First-principles data

[DFT (PBEsol)] AuAlSnSe4 (I-4, no. 82): lowest optical phonon at the zone centre (negative if imaginary) = 28.47 cm⁻¹
[PET-OMAD-S (machine-learned potential)] ordered In2P0.5Sb0.5Bi (I-4, no. 82): elastic constant C44 = 23.54 GPa, Poisson's ratio (Hill average) = 0.310, longitudinal speed of sound in a polycrystal = 3.176 km/s, transverse speed of sound in a polycrystal = 1.666 km/s, elastic Debye temperature = 172.2 K
[r2SCAN meta-GGA] ScInSi2O7 (Imma, no. 74), -1% (001) biaxial strain: hole mass (harmonic mean over directions) = 1.139 m_e, energy relative to the unstrained cell = 3.616 meV/atom, mean in-plane stress, positive in tension = -5.789 GPa
[r2SCAN meta-GGA] Sr2MgH6 (P-3m1, no. 164), +1% [11-20] uniaxial strain: volume = 12.1 Å³/atom
[DFT (PBEsol)] Zr5SnSi2 (I4/mcm): formation energy = -0.82 eV/atom
[MACE-MPA-0+D3(BJ) (machine-learned potential)] Cs3AuGe4 (Pmmn, no. 59): volume = 35.9 Å³/atom [experimental value: volume = 35.69 Å³/atom (diffraction)]
[DFT (PBEsol)] Na2LaYS4 (I-4m2, no. 119): formation energy = -1.85 eV/atom
[DFT-LDA] PbCd2Te3 (C2/c, no. 15): density of states within about 0.4 eV of the Fermi level = 0.236 states/eV per atom
[SevenNet-l3i5 (machine-learned potential)] Ga4AlBAs4Sb2 (Cm): formation energy = -0.15 eV/atom
[TASK] LiTiPb2O6 (R3, no. 146): calculated band gap = 0.00 eV
[HSE06 hybrid DFT] triclinic CaGe2O5, +2% (010) biaxial strain: lattice constant a = 5.563 Å, lattice constant b = 5.490 Å, lattice constant c = 7.039 Å, density = 4.681 g/cm³, mean distance to the nearest neighbour = 1.846 Å, shortest distance from Ca to its first shell of neighbours = 2.301 Å [experimental value: CaGe2O5 (P-1): c = 6.862 Å (powder X-ray diffraction, on the paper's own axes); unstrained CaGe2O5 (phase not stated): density = 4.86 g/cm³]
[HSE06 hybrid DFT] VAu5Ag2 (I4/mmm, no. 139): density of states within about 0.2 eV of the Fermi level = 0.260 states/eV per atom, spin polarisation near the Fermi level = 7.33 %, largest spin moment on one atom = 2.569 μB
[HSE06 hybrid DFT] wadsleyite (Mg2SiO4) (Imma, no. 74): onset of strong absorption (10 per μm) = 8.066 eV, reflectance at 589 nm = 5.771 %, refractive index at 589 nm = 1.632, extinction coefficient at 589 nm = 0.000, refractive index at 193 nm = 1.791, extinction coefficient at 193 nm = 0.000 [experimental value: refractive index = 1.702 (beta, mean index of birefringent phase)]
[PET-OMat-S (machine-learned potential)] SrRu2SiP (I4mm, no. 107): shear modulus (Hill average) = 66.02 GPa, Young's modulus (Hill average) = 155.0 GPa, elastic constant C11 = 230.2 GPa, elastic constant C12 = 82.07 GPa, elastic constant C13 = 32.69 GPa, elastic constant C33 = 78.15 GPa
[HSE06 hybrid DFT] Pd2B (Pnnm, no. 58): calculated band gap = 0.00 eV
[r2SCAN meta-GGA] CrCu3 (Pmmn, no. 59), +2% (001) biaxial strain, out-of-plane dimension fixed: magnetic moment = 0.00 μB/atom